As measured, ZnS (P63mc) has a band gap of 3.91 eV (2H, 2 K, gap at Gamma). When wurtzite zinc sulfide is calculated with PW91, the calculated Eg^dir is 2.259 eV.
When KYS2 [R-3m, rhombohedral] is calculated with DFT-PBEsol, the calculated Eg^dir is 2.879 eV.
We ran GW (G0W0 from PBE) on SeO2 [Pmc21] and found that its calculated Eg^dir is 5.391 eV.
We ran HSE06@PBE on a 2D form of GeSb2S4 (+0.5% in-plane biaxial strain) and found that its calculated Eg^dir is 0.845 eV.
When LaBiAl2O6 [R32, rhombohedral] is calculated with r2SCAN+D3(BJ), the calculated Eg^dir is 3.284 eV.
When Ca2AsCl [P3m1, trigonal] ((0001) plane strained biaxially by +3%) is calculated with HSE06@PBE, the calculated Eg^dir is 2.513 eV.
We ran PBE+D3(BJ) on ordered InSe0.75S0.25 [P3m1, trigonal] and found that its calculated Eg^dir is 0.394 eV.
We ran B3LYP on SnTiS2Se2 [P3m1, trigonal] ((0001)-plane biaxial strain: +1%, cell clamped out of plane) (remark: doubtful: the step to a band edge, which was taken from another method's bands, may not hold here) and found that its calculated Eg^dir is 1.469 eV.
We ran WC on K3GaSe3 [P2_1/c, monoclinic] ((010) plane strained biaxially by -4.5%) and found that its calculated Eg^dir is 2.243 eV.
When ordered Sc0.5Al0.5N [P3m1, trigonal] (pressurized to 5 GPa) is calculated with GW (G0W0 from PBEsol), the calculated Eg^dir is 4.563 eV.
When GaTe (P63/mmc) is measured, the smallest direct gap is 1.45 eV (film, optical transmission). We ran HSE06+D3(BJ) on hexagonal GaTe [P63/mmc] and found that its calculated Eg^dir is 1.183 eV.
We ran HSE06@PBE on LiAgIn2Se4 [I-4, tetragonal] and found that its calculated Eg^dir is 1.695 eV.
We ran DFT-r2SCAN on molysite (FeCl3) [R-3] and found that its calculated Eg^dir is 1.536 eV.
As measured, ZnSe (F-43m) has a band gap of 2.6 eV (300 K). When zinc selenide [R3m, rhombohedral] is calculated with DFT-PBEsol, the calculated Eg^dir is 1.249 eV.
When BiGaS3 [R3c, rhombohedral] (pressurized to 0.5 GPa) is calculated with PBE0, the calculated Eg^dir is 2.342 eV.
We ran TPSS on antifluorite K2PtCl6 [Fm-3m] and found that its calculated Eg^dir is 2.065 eV.
When ordered InSe0.5S0.5 [P6_3mc, hexagonal] (pressurized to 2 GPa) is calculated with PBE+D3(BJ), the calculated Eg^dir is 0.653 eV.
We ran DFT-PBEsol on NbVO5 [Pmn2_1, orthorhombic] and found that its calculated Eg^dir is 2.060 eV.
When BiIn2GaO6 [R3, rhombohedral] is calculated with DFT-HSE06, the calculated Eg^dir is 3.520 eV.
In the lab, SrTiO3 (perovskite, Pm-3m) at ambient pressure shows a smallest direct gap of 3.75 eV (ellipsometry). We ran GW (G0W0 from PBE) on strontium titanate [P4mm, tetragonal] (pressurized to 3 GPa) and found that its calculated Eg^dir is 3.722 eV.
We ran HSE06@PBE on MgZnSe2 [P3m1] and found that its calculated Eg^dir is 2.642 eV.
In experiments on MgGeO3 (Pbca), the optical gap is 5.68 eV (polycrystal, 295 K, diffuse reflectance). When MgGeO3 [R32] is calculated with PBE0@PBE, the calculated Eg^dir is 5.588 eV.
When Ga3PSb2 [I-4m2, tetragonal] is calculated with r2SCAN+rVV10, the calculated Eg^dir is 0.457 eV.
In experiments on InP (P63mc), the band gap is 1.42 eV (nanostructure, 300 K, photoluminescence). When wurtzite indium phosphide is calculated with PBE0@PBE, the calculated Eg^dir is 1.765 eV.